{"compound": "LaCoPdSb₂", "space_group": "P4/nmm", "method": "r2SCAN meta-GGA", "lattice constant a [Å]": 4.559, "lattice constant c [Å]": 10.12, "density [g/cm³]": 8.654, "mean distance to the nearest neighbour [Å]": 2.721}
{"compound": "NbW₃S₃Se₅", "space_group": "P3m1", "method": "r2SCAN+D3(BJ)", "lattice constant a [Å]": 3.283, "lattice constant c [Å]": 25.50, "density [g/cm³]": 7.922, "mean distance to the nearest neighbour [Å]": 2.495, "shortest distance from W to its first shell of neighbours [Å]": 2.423, "longest distance from W to its first shell of neighbours [Å]": 2.534}
{"compound": "MgCd₃SeTe₃", "space_group": "Amm2", "method": "HSE06 hybrid DFT", "lattice constant a [Å]": 4.552, "lattice constant b [Å]": 9.093, "lattice constant c [Å]": 12.84, "density [g/cm³]": 5.144, "mean distance to the nearest neighbour [Å]": 2.730}
{"compound": "AgAlGeO₄", "space_group": "I4̄", "system": "biaxially strained by -2.4% in the (001) plane", "method": "r2SCAN meta-GGA", "lattice constant a [Å]": 4.965, "lattice constant c [Å]": 24.05, "density [g/cm³]": 4.562, "mean distance to the nearest neighbour [Å]": 1.805, "shortest distance from Al to its first shell of neighbours [Å]": 1.728, "longest distance from Al to its first shell of neighbours [Å]": 1.786}
{"compound": "TiMoReSe₆", "space_group": "Cm", "system": "biaxially strained by -2.4% in the (010) plane", "method": "r2SCAN+rVV10", "lattice constant a [Å]": 15.77, "lattice constant b [Å]": 3.369, "lattice constant c [Å]": 7.319, "density [g/cm³]": 7.397, "mean distance to the nearest neighbour [Å]": 2.509, "shortest distance from Re to its first shell of neighbours [Å]": 2.506}
{"compound": "BaGeTeO₆", "space_group": "P6̄c2", "method": "r2SCAN meta-GGA", "lattice constant a [Å]": 5.110, "lattice constant c [Å]": 11.65, "density [g/cm³]": 5.466, "mean distance to the nearest neighbour [Å]": 1.999}
{"compound": "AgAuSn₈", "space_group": "C222", "method": "r2SCAN meta-GGA", "lattice constant a [Å]": 6.580, "lattice constant b [Å]": 11.98, "lattice constant c [Å]": 6.488, "density [g/cm³]": 8.146, "mean distance to the nearest neighbour [Å]": 2.898}
{"compound": "URh₂Si₂", "space_group": "I4/mmm", "system": "biaxially strained by +1.2% in the (110) plane", "method": "GGA-PBEsol", "lattice constant a [Å]": 3.976, "lattice constant c [Å]": 10.13, "density [g/cm³]": 10.37, "mean distance to the nearest neighbour [Å]": 2.515, "shortest distance from Si to its first shell of neighbours [Å]": 2.372, "longest distance from Si to its first shell of neighbours [Å]": 2.402, "observed": "unstrained URh2Si2 (I4/mmm): a = 4.009 Å"}
{"compound": "La₃TiAl₂O₉", "space_group": "P3̄m1", "system": "at p = 3 GPa", "method": "r2SCAN meta-GGA", "lattice constant a [Å]": 5.390, "lattice constant c [Å]": 6.655, "density [g/cm³]": 6.571, "mean distance to the nearest neighbour [Å]": 2.045, "shortest distance from O to its first shell of neighbours [Å]": 1.869, "longest distance from O to its first shell of neighbours [Å]": 1.977}
{"compound": "SnSb", "space_group": "Pmna", "method": "r2SCAN meta-GGA", "lattice constant a [Å]": 5.887, "lattice constant b [Å]": 24.39, "lattice constant c [Å]": 3.166, "density [g/cm³]": 7.029, "mean distance to the nearest neighbour [Å]": 3.079, "observed": "SnSb (phase not stated): density 6.94 g/cm³"}
{"compound": "Ru₃Ni", "space_group": "Pmm2", "method": "r2SCAN meta-GGA", "lattice constant a [Å]": 2.694, "lattice constant b [Å]": 4.181, "lattice constant c [Å]": 4.577, "density [g/cm³]": 11.66, "mean distance to the nearest neighbour [Å]": 2.580, "shortest distance from Ni to its first shell of neighbours [Å]": 2.564}
{"compound": "Fe₄IrCoSi₂", "space_group": "P4̄m2", "method": "r2SCAN meta-GGA", "lattice constant a [Å]": 4.003, "lattice constant c [Å]": 5.737, "density [g/cm³]": 9.584, "mean distance to the nearest neighbour [Å]": 2.436}